r2SCAN run on tetragonal ZrTiAu4 (space group P4/mmm) finished: shear modulus G = 42.1 GPa, modulus of elasticity = 116 GPa, Poisson ratio (ν) = 0.38, density = 14.4 g/cm³, modulus of hydrostatic compression = 158 GPa, universal anisotropy index A^U = 10
r2SCAN run on open-framework Si (Si24) finished: shear modulus G = 52.3 GPa, modulus of elasticity = 130 GPa, Poisson ratio (ν) = 0.24, density = 2.15 g/cm³, modulus of hydrostatic compression = 83.7 GPa, universal anisotropy index A^U = 0.37; vs experiment: density = 2.163 g/cm³ (Si24), bulk modulus = 91 GPa (powder, synchrotron X-ray diffraction in a diamond anvil cell); Si (Fd-3m): shear modulus = 64.5 GPa, Young's modulus = 161 GPa (polycrystal, approximate value), Poisson's ratio = 0.23 (polycrystal)
r2SCAN+rVV10 run on monoclinic NiTeSe4 (space group C2/m) finished: shear modulus G = 13.6 GPa, modulus of elasticity = 36.7 GPa, Poisson ratio (ν) = 0.35, density = 6.12 g/cm³, modulus of hydrostatic compression = 37.5 GPa, universal anisotropy index A^U = 3.2
r2SCAN run on MgVPd2 (space group P4/mmm) finished: shear modulus G = 62.2 GPa, modulus of elasticity = 160 GPa, Poisson ratio (ν) = 0.29, density = 7.89 g/cm³, modulus of hydrostatic compression = 127 GPa, universal anisotropy index A^U = 0.96
r2SCAN run on orthorhombic RhInGa (space group Pnma) finished: shear modulus G = 51.3 GPa, modulus of elasticity = 136 GPa, Poisson ratio (ν) = 0.33, density = 9.44 g/cm³, modulus of hydrostatic compression = 132 GPa, universal anisotropy index A^U = 1.5
r2SCAN run on La2RuPd (space group Amm2) finished: shear modulus G = 18.1 GPa, modulus of elasticity = 49.8 GPa, Poisson ratio (ν) = 0.38, density = 8.25 g/cm³, modulus of hydrostatic compression = 66.9 GPa, universal anisotropy index A^U = 1.5
r2SCAN run on NiCo3As3S5 (space group R3) finished: shear modulus G = 82.8 GPa, modulus of elasticity = 203 GPa, Poisson ratio (ν) = 0.23, density = 5.90 g/cm³, modulus of hydrostatic compression = 124 GPa, universal anisotropy index A^U = 0.13
r2SCAN run on Cs2Pa3PuO12 (space group R-3m) finished: shear modulus G = 38.8 GPa, modulus of elasticity = 98.3 GPa, Poisson ratio (ν) = 0.27, density = 6.43 g/cm³, modulus of hydrostatic compression = 70.4 GPa, universal anisotropy index A^U = 0.31
r2SCAN run on orthorhombic Ti3Pd2In3 (space group Immm) finished: shear modulus G = 46.6 GPa, modulus of elasticity = 123 GPa, Poisson ratio (ν) = 0.32, density = 8.12 g/cm³, modulus of hydrostatic compression = 115 GPa, universal anisotropy index A^U = 1.3
r2SCAN+U run on hexagonal FeInO3 (space group P63/mmc) finished: shear modulus G = 74.6 GPa, modulus of elasticity = 198 GPa, Poisson ratio (ν) = 0.32, density = 6.14 g/cm³, modulus of hydrostatic compression = 187 GPa, universal anisotropy index A^U = 0.16
r2SCAN+rVV10 run on triclinic NbS3 finished: shear modulus G = 28.1 GPa, modulus of elasticity = 70.3 GPa, Poisson ratio (ν) = 0.25, density = 4.09 g/cm³, modulus of hydrostatic compression = 39.3 GPa, universal anisotropy index A^U = 3.6; vs experiment: density = 4.143 g/cm³ (distorted ZrSe3 type)
r2SCAN run on monoclinic Sc2Hf3Zr2 (space group C2/m) finished: shear modulus G = 51.9 GPa, modulus of elasticity = 130 GPa, Poisson ratio (ν) = 0.25, density = 8.34 g/cm³, modulus of hydrostatic compression = 87.6 GPa, universal anisotropy index A^U = 0.16
r2SCAN run on rhombohedral BaY(BO3)2 (space group R-3) finished: shear modulus G = 27.4 GPa, modulus of elasticity = 73.4 GPa, Poisson ratio (ν) = 0.34, density = 3.98 g/cm³, modulus of hydrostatic compression = 71.5 GPa, universal anisotropy index A^U = 2.0
r2SCAN run on hexagonal Ti2FeAl3 (space group P63/mmc) finished: shear modulus G = 99.0 GPa, modulus of elasticity = 235 GPa, Poisson ratio (ν) = 0.19, density = 4.28 g/cm³, modulus of hydrostatic compression = 126 GPa, universal anisotropy index A^U = 0.00
r2SCAN run on ε-Mg2(PO4)(OH) finished: shear modulus G = 61.0 GPa, modulus of elasticity = 155 GPa, Poisson ratio (ν) = 0.27, density = 2.85 g/cm³, modulus of hydrostatic compression = 113 GPa, universal anisotropy index A^U = 0.06; vs experiment: Mg2(PO4)(OH) (holtedahlite, P31m): density = 2.94 g/cm³
r2SCAN run on PtAgIn4 (space group P4/mmm) finished: shear modulus G = 26.4 GPa, modulus of elasticity = 71.1 GPa, Poisson ratio (ν) = 0.35, density = 9.23 g/cm³, modulus of hydrostatic compression = 77.1 GPa, universal anisotropy index A^U = 0.12
r2SCAN run on orthorhombic Y2InSn (space group Amm2) finished: shear modulus G = 39.9 GPa, modulus of elasticity = 99.8 GPa, Poisson ratio (ν) = 0.25, density = 6.12 g/cm³, modulus of hydrostatic compression = 66.5 GPa, universal anisotropy index A^U = 0.80
r2SCAN+U run on tetragonal Sr2FeVO6 (space group P4/mmm) finished: shear modulus G = 102 GPa, modulus of elasticity = 254 GPa, Poisson ratio (ν) = 0.25, density = 5.39 g/cm³, modulus of hydrostatic compression = 166 GPa, universal anisotropy index A^U = 0.03
r2SCAN+rVV10 run on orthorhombic La3ScTe4 (space group Cmmm) finished: shear modulus G = 24.0 GPa, modulus of elasticity = 63.7 GPa, Poisson ratio (ν) = 0.33, density = 6.38 g/cm³, modulus of hydrostatic compression = 61.8 GPa, universal anisotropy index A^U = 6.7
r2SCAN run on Ba4Nb4O11 (space group Cmmm) finished: shear modulus G = 87.2 GPa, modulus of elasticity = 222 GPa, Poisson ratio (ν) = 0.27, density = 6.60 g/cm³, modulus of hydrostatic compression = 157 GPa, universal anisotropy index A^U = 0.22
r2SCAN run on orthorhombic Cr5Fe (space group Cmmm) finished: shear modulus G = 116 GPa, modulus of elasticity = 263 GPa, Poisson ratio (ν) = 0.13, density = 6.99 g/cm³, modulus of hydrostatic compression = 118 GPa, universal anisotropy index A^U = 0.05
r2SCAN run on tetragonal Ta4Fe5Zn (space group P4/mmm) finished: shear modulus G = 85.4 GPa, modulus of elasticity = 223 GPa, Poisson ratio (ν) = 0.31, density = 12.7 g/cm³, modulus of hydrostatic compression = 191 GPa, universal anisotropy index A^U = 0.03
r2SCAN run on triclinic SmCuW2O8 (space group P-1) finished: shear modulus G = 45.1 GPa, modulus of elasticity = 118 GPa, Poisson ratio (ν) = 0.31, density = 7.58 g/cm³, modulus of hydrostatic compression = 95.8 GPa, universal anisotropy index A^U = 0.58
r2SCAN run on tetragonal ScPd6Sn (space group P4/mmm) finished: shear modulus G = 63.3 GPa, modulus of elasticity = 168 GPa, Poisson ratio (ν) = 0.33, density = 10.5 g/cm³, modulus of hydrostatic compression = 164 GPa, universal anisotropy index A^U = 0.66
r2SCAN run on monoclinic Sr(NO2)2·H2O (space group P21) finished: shear modulus G = 16.8 GPa, modulus of elasticity = 43.6 GPa, Poisson ratio (ν) = 0.30, density = 2.65 g/cm³, modulus of hydrostatic compression = 35.8 GPa, universal anisotropy index A^U = 0.40; vs experiment: Sr(NO2)2(H2O) (phase not stated): density = 2.408 g/cm³ (273 K)
r2SCAN run on protoenstatite (MgSiO3) finished: shear modulus G = 69.5 GPa, modulus of elasticity = 174 GPa, Poisson ratio (ν) = 0.25, density = 3.10 g/cm³, modulus of hydrostatic compression = 115 GPa, universal anisotropy index A^U = 0.31; vs experiment: shear modulus = 63 GPa (protoenstatite, 298 K, isotropic average), density = 3.1 g/cm³ (protoenstatite, theoretical (X-ray) density), bulk modulus = 112 GPa (protoenstatite, 298 K, adiabatic); MgSiO3 (orthorhombic): Poisson's ratio = 0.216 (single crystal, 298 K, Hill average from single-crystal elastic constants, Brillouin scattering); MgSiO3 (phase not stated): Young's modulus = 90 GPa (ceramic)
r2SCAN run on tetragonal Sc5Ni4Ag (space group P4/mmm) finished: shear modulus G = 41.5 GPa, modulus of elasticity = 110 GPa, Poisson ratio (ν) = 0.33, density = 5.74 g/cm³, modulus of hydrostatic compression = 108 GPa, universal anisotropy index A^U = 0.13
r2SCAN+U run on Ba2CoRhO6 (space group I4/mmm) finished: shear modulus G = 79.6 GPa, modulus of elasticity = 202 GPa, Poisson ratio (ν) = 0.27, density = 6.89 g/cm³, modulus of hydrostatic compression = 144 GPa, universal anisotropy index A^U = 0.35
r2SCAN run on monoclinic Tb(SO4)F·H2O (space group P21/c) finished: shear modulus G = 36.1 GPa, modulus of elasticity = 91.0 GPa, Poisson ratio (ν) = 0.26, density = 4.61 g/cm³, modulus of hydrostatic compression = 62.7 GPa, universal anisotropy index A^U = 0.72
r2SCAN run on cubic Na3TeF (space group Pm-3m) finished: shear modulus G = 23.6 GPa, modulus of elasticity = 57.2 GPa, Poisson ratio (ν) = 0.21, density = 3.52 g/cm³, modulus of hydrostatic compression = 33.0 GPa, universal anisotropy index A^U = 0.01
r2SCAN run on cubic Mg(NO3)2 (space group Pa-3) finished: shear modulus G = 13.2 GPa, modulus of elasticity = 35.8 GPa, Poisson ratio (ν) = 0.36, density = 2.29 g/cm³, modulus of hydrostatic compression = 42.5 GPa, universal anisotropy index A^U = 1.9; vs experiment: density = 2.3 g/cm³ (cubic, 298 K)
r2SCAN run on YScMg (space group I4mm) finished: shear modulus G = 24.5 GPa, modulus of elasticity = 62.6 GPa, Poisson ratio (ν) = 0.28, density = 3.25 g/cm³, modulus of hydrostatic compression = 46.3 GPa, universal anisotropy index A^U = 4.3